We ran r²SCAN on MgYCuP2 (P3m1) and found that its E_f is -1.07 eV atom⁻¹.
When TiGaRuIr (F-43m) (1 + 1 superlattice) is calculated with SevenNet-l3i5 (machine-learned potential), the Debye temperature (elastic) is 256.2 K.
When MgNd2CoCd (P4/mmm) is calculated with PBEsol+DMFT (remark: 4f levels left out), the calculated band-gap energy is 0.00 eV.
When TiNi2Pt2 (P2/c) (2 + 2 superlattice) is calculated with r²SCAN, the magnetic moment is 0.27 μB per atom.
When LaCePt8 (P4/mmm) (1 + 1 superlattice) is calculated with HSE, the E_f is -0.65 eV atom⁻¹.
We ran GGA-PBEsol on Mn2FeAl (P4/mmm) and found that its v_L (polycrystal) is 6.814 km s⁻¹, its v_t (polycrystal) is 3.791 km s⁻¹ and its Debye temperature (elastic) is 556.0 K.
When BaPtGaSnGe (Aem2) (1 + 1 superlattice) is calculated with DFT-LDA, the DOS within ~0.4 eV of E_F is 0.365 states/eV per atom.
When Ni3Sn (Pmmn) is calculated with TPSS, the DOS within ~0.4 eV of E_F is 0.872 states/eV per atom.
When WVS4 (Cmm2) is calculated with TASK, the calculated band-gap energy is 0.00 eV.
When beta-PtAl is calculated with HSE, the DOS within ~0.4 eV of E_F is 0.265 states/eV per atom.
When CrRu2ZnGa (Pmmn) (2 + 2 superlattice) is calculated with GGA-PBEsol, the magnetic moment is 0.22 μB per atom.
We ran r²SCAN on fluorite-type SnO2 and found that its volume per atom is 10.8 Å^3/atom. Experimentally, SnO2 (P42/mnm) has a volume of 11.97 Å³/atom (diffraction).
We ran DFT-LDA on WNbS4 (P-6m2) and found that its DOS within ~0.4 eV of E_F is 0.381 states/eV per atom.
When Nb3Te (Pm-3n) is calculated with OFR2 (remark: doubtful: it includes the strain energy of another functional's geometry), the E_f is -0.22 eV atom⁻¹.
We ran rVV10 on an ultrathin sheet of ErHCl and found that its DOS within ~0.2 eV of E_F is 2.433 states/eV per atom, its spin polarization ratio near the Fermi energy is -93.79 % and its maximum local spin moment is 2.539 μ_B.
We ran PET-OMAD-S (machine-learned potential) on Li2Au2SeS (C2/m) (2 + 2 superlattice) and found that its volume per atom is 23.1 Å^3/atom.